First-principles data

We ran GGA-PBE on a nitrogen dopant on an oxygen site (N_{O}) in rutile-type WO2 (x_N = 25%) and found that its DOS within ~0.4 eV of EF is 0.438 states/eV per atom.
When a neutral O vacancy in Ba2NaOsO6 (Fm-3m) (30-atom cell, from the pure elements) is calculated with MACE-MPA-0 (machine-learned potential), the defect formation enthalpy ΔHf is 2.9 eV.
When Li3Al2GaO6 (010) (C2/m, no. 12) (8.5-Å-thick slab) is calculated with PET-OMat-S (machine-learned potential), the surface energy σ is 1.8 J m⁻².
When TiSnGe4O12 (C2, no. 5) is calculated with r2SCAN meta-GGA, the direction-averaged hole mass mh (harmonic mean) is 2.533 m_0 and the ΔE_mix vs. C2/c TiGe2O6 and C2/c SnGe2O6 is -0.784 meV per atom.
When CeO2 (100) (I41/amd, no. 141) (4.2-Å-thick slab) is calculated with MACE-MPA-0 (machine-learned potential), the surface energy σ is 0.6 J m⁻². As measured, CeO2 (Fm-3m) has a mean surface energy of 1.16 J/m² (surface enthalpy, anhydrous surface, averaged over facets, calorimetry on nanoparticles).
We ran GGA-PBE on MgCdS2 (P4/mmm, no. 123) (remark: doubtful: the gap is so narrow that the bands may be inverted) and found that its average electron effective mass is 0.21 m_0.
When GeSiO4 (100) (Cmmm, no. 65) (9.2-Å-thick slab) is calculated with GGA-PBE, the E_vac − E_CBM is 5.4 eV.
When a gallium dopant on a tin site (Ga_{Sn}) in AgSnSe2 (R-3m, no. 166) (substituted fraction x = 1/7) is calculated with GGA-PBEsol, the substitution energy is 0.1 eV.
We ran LDA (VWN) on neutral antisite aluminum on the indium sublattice (Al_{In}) in Al3InN4 (Pm-3m, no. 221) (calculated in a cell of 32 atoms) and found that its calculated width of the largest electronic gap close to EF is 2.031 eV and its calculated gap between the highest occupied and lowest unoccupied levels is 2.031 eV.
When a 2D form of WMoS2Te2 (Pm, no. 6) (layer count 1) is calculated with optB88-vdW, the calculated energy band gap is 0.1 eV.
We ran GGA-PBEsol on CdZnS2 (11-20) (P3m1, no. 156) (5.9-Å-thick slab) and found that its surface energy σ is 0.4 J m⁻².
When the (010) surface of Fe3Co (Cmmm) (8.1 Å film) is calculated with GGA-PBE, the work function φ is 4.8 eV.
When Sc2BiO4Cl (P4/mmm, no. 123) is calculated with MS2 (remark: doubtful: it includes the strain energy of another functional's geometry), the E_form is -2.5 eV atom⁻¹.
We ran SevenNet-0 (machine-learned potential) on C54 TiSi2 (001) (Fddd, no. 70) (4.3-Å-thick slab) and found that its surface energy σ is 1.4 J m⁻².
We ran GGA-PBEsol on fluorite EuF2 (111) (13.3-Å-thick slab) and found that its mean nearest-neighbor separation is 2.464 Å, its slab thickness between the outermost nuclei is 11.50 Å and its minimum interatomic distance is 2.452 Å.
We ran BLYP on delta3-MoN and found that its DOS within ~0.4 eV of EF is 0.407 states/eV per atom.
We ran HSEsol on Li2AgF5 (Cmcm, no. 63) and found that its calculated energy band gap is 2.2 eV.
When a 2D form of TiSSe (P63mc, no. 186) (number of layers: 2) is calculated with r2SCAN+rVV10 (remark: doubtful), the E_vac − E_CBM is 5.8 eV.
We ran GGA-PBE on a neutral Sb vacancy (5-fold site) in CuHf2Sb3 (P-4m2) (24-atom cell, from the pure elements) and found that its defect formation enthalpy ΔHf is 2.6 eV.
When MgAlInTiN4 (P3m1, no. 156) is calculated with PET-OMAD-S (machine-learned potential), the bulk modulus B0 is 169 GPa.
We ran LAK on GaAl2Sb3 (100) (Imm2, no. 44) (8.7-Å-thick slab) and found that its E_vac − E_CBM is 3.9 eV.
We ran rSCAN on Ga2Cu (110) (Fm-3m, no. 225) (10.2-Å-thick slab) (remark: doubtful: it includes the strain energy of another functional's geometry) and found that its surface energy σ is 1.0 J m⁻².
When NaAgClBr (11-20) (R3m, no. 160) (8.1-Å-thick slab) is calculated with GGA-PBE, the E_vac − E_CBM is 3.2 eV.
When TiNbO4 (100) (I-4m2, no. 119) (7.9-Å-thick slab) is calculated with GGA-PBEsol, the work function φ is 4.1 eV.
We ran GGA-PBEsol on NiMg (110) (Pm-3m, no. 221) (8.5-Å-thick slab) and found that its mean nearest-neighbor separation is 2.558 Å, its slab thickness between the outermost nuclei is 6.992 Å and its minimum interatomic distance is 2.507 Å.
When Mo2C (11-20) (P-3m1, no. 164) (6.1-Å-thick slab) is calculated with GGA-PBE, the work function φ is 4.1 eV. Experimentally, Mo2C (phase not stated) has a work function of 4.74 eV.
When wurtzite CdS (10-10) (P63mc, no. 186) (10.7-Å-thick slab) is calculated with SevenNet-l3i5 (machine-learned potential), the surface energy σ is 0.3 J m⁻².
When KNaTaNbO6 (Pmmm, no. 47) is calculated with MACE-MPA-0 (machine-learned potential), the bulk modulus B0 is 174 GPa.
When ZrSnSe4 (Imma, no. 74) is calculated with PET-MAD-S 1.6 (machine-learned potential), the bulk modulus B0 is 37 GPa.
When a 2D form of GaS (R-3m, no. 166) (number of layers: 3) is calculated with PBE+D3(BJ), the ionization potential is 5.7 eV. As measured, GaS (P63/mmc) has an ionisation energy of 6.5 eV (ultraviolet photoemission in ultrahigh vacuum).
When a 2D form of AlInGa10Te10Se2 is calculated with r2SCAN meta-GGA (remark: doubtful), the ionization potential is 5.5 eV.
We ran r2SCAN meta-GGA on the (11-20) surface of ZrTi2NbN4 (R3m) (4.6 Å film) and found that its calculated energy band gap is 0.0 eV.